Calculated properties

HSE06 gives CuNiAlBr6 [R3] a calculated band gap of 2.95 eV. HSE06+D3 predicts that HgInGaS4 [I-4] has a calculated band gap of 2.45 eV. When HgInGaS4 (phase not stated) is measured, the band gap is 2.3 eV (hexagonal). r²SCAN predicts that Zr2BeAl3 [R-3m] has a calculated band gap of 0.00 eV. HSE06 gives Na2ThOs4Si2P2 [I4/mmm] a calculated band gap of 0.00 eV. r²SCANh gives LaIrO3 [Pnma] a calculated band gap of 2.00 eV. r²SCAN0 gives Sr2CrO3 [Immm] a calculated band gap of 3.86 eV. r²SCAN gives InBO2 [R-3c] a calculated band gap of 1.90 eV. HSE06 predicts that Ti2SnO5 [Cmcm] has a calculated band gap of 2.38 eV. HSE06 predicts that MgFe5O9 [P-1] has a calculated band gap of 1.75 eV. HSE06 predicts that Cu2ScGaO4 [P-3m1] has a calculated band gap of 2.49 eV. HSE06 gives SrSiN2 [P21/c] a calculated band gap of 4.07 eV. In experiments on it, the band gap is 4.2 eV (powder, diffuse reflectance). r²SCAN gives RhAsSe [P213] a calculated band gap of 1.08 eV. r²SCAN gives MnCo2Al4 [R-3m] a calculated band gap of 0.00 eV. HSE06 gives AlPoI [P21/c] a calculated band gap of 2.89 eV. r²SCAN+rVV10 predicts that CsRh48Te8 [P-42m] has a calculated band gap of 0.00 eV. r²SCAN gives TlCaVO5 [C2/c] a calculated band gap of 2.35 eV.